{"compound": "calcium iridium germanide (Ca2Ir3Ge5)", "space_group": "#72", "method": "DFT (r2SCAN)", "Im ε_inter at ħω = 3 eV": 12, "Im ε_inter at ħω = 5 eV": 11}
{"compound": "SrMgI4", "space_group": "P2/m", "method": "r2SCAN+rVV10 shifted to the HSE06 gap", "energy at which direct absorption first reaches 1 per micrometre [eV]": 4.22, "calculated optical absorption onset relative to Eg [eV]": 0.25, "energy at which direct absorption first reaches 10 per micrometre [eV]": 5.02, "α_direct at λ = 589 nm [per μm]": 0.00, "ideal solar conversion efficiency of a 0.5 micron thick PV cell without phonon-assisted absorption [%]": 0.0}
{"compound": "chromium rhodium arsenide (CrRhAs)", "space_group": "#189", "method": "DFT (r2SCAN)", "remark": "metallic, and in good metals electrons carry most of the heat", "B/G": 2.40, "P-wave velocity VP [km s⁻¹]": 5.42, "speed of sound (transverse waves) [km s⁻¹]": 2.81, "average acoustic velocity [km s⁻¹]": 3.14, "ΘD [K]": 380, "minimum lattice thermal conductivity κ_min [W m-1 K-1]": 1.0, "lab value": "Debye temperature = 232 K (single crystal, calorimetric, T^3 term of the low-temperature heat capacity)"}
{"compound": "KH3As4O12", "space_group": "#1", "method": "r2SCAN+SOC", "valence-band spin splitting [meV]": 0.00, "conduction-band spin splitting [meV]": 0.00}
{"compound": "HgBF4", "space_group": "#12", "method": "r2SCAN+SOC", "valence-band spin splitting [meV]": 0.00, "k-linear spin-splitting coefficient of the valence band [eV Å]": 0.00, "conduction-band spin splitting [meV]": 0.00, "SOC-induced spin-splitting parameter α (conduction band) [eV Å]": 0.00}
{"compound": "sodium chromium uranium sulfide (Na2Cr2US6)", "space_group": "#12", "method": "DFT (r2SCAN)", "electron effective mass me* along the b direction [mₑ]": 0.82, "effective electron mass in the a direction [mₑ]": 0.88, "effective electron mass along c* [mₑ]": 5.6}
{"compound": "neptunium boride (NpB4)", "space_group": "#127", "method": "DFT (r2SCAN)", "Drude plasma energy ħΩ_p [eV]": 2.30, "Fermi-surface rms average of vF [×10⁵ m/s]": 3.21, "ρλ [×10⁻¹⁶ Ω m²]": 31.6, "min. plasma freq. [eV]": 2.10, "largest intraband plasma frequency [eV]": 2.65, "figure of merit ρλ along the optimal transport axis [×10⁻¹⁶ Ω m²]": 24.3}
{"compound": "intermetallic Sr4GaBi", "space_group": "#15", "method": "hybrid DFT (HSE06)", "calculated band-gap energy [eV]": 0.00}
{"compound": "Y3Zn3Sn2", "space_group": "Cmcm", "method": "DFT (r2SCAN)", "net magnetization [μB/atom]": 0.18}
{"compound": "IrZnGe2", "space_group": "Cmcm", "method": "DFT (r2SCAN)", "main component Vzz of the EFG tensor at Zn [×10²¹ V/m²]": 9.91, "EFG asymmetry parameter η at the Zn site": 0.91, "magnitude of the Zn quadrupole coupling constant [MHz]": 29.2, "highest ν_NQR(Zn) [MHz]": 7.85, "main component Vzz of the EFG tensor at Ge [×10²¹ V/m²]": 5.44, "EFG asymmetry parameter η at the Ge site": 0.50}
{"compound": "sodium copper uranium telluride (NaCuUTe3)", "space_group": "#63", "method": "r2SCAN+rVV10", "convex hull distance ΔE_hull [meV/atom]": 0.0, "cohesive energy of the solid [eV/atom]": 3.97, "mass per unit volume [g/cm3]": 6.74, "formation energy per atom including spin-orbit coupling [eV/atom]": -0.840}
{"compound": "TlPO3", "space_group": "P-421c", "method": "DFT (r2SCAN)", "splitting of the top two valence bands [eV]": 0.00}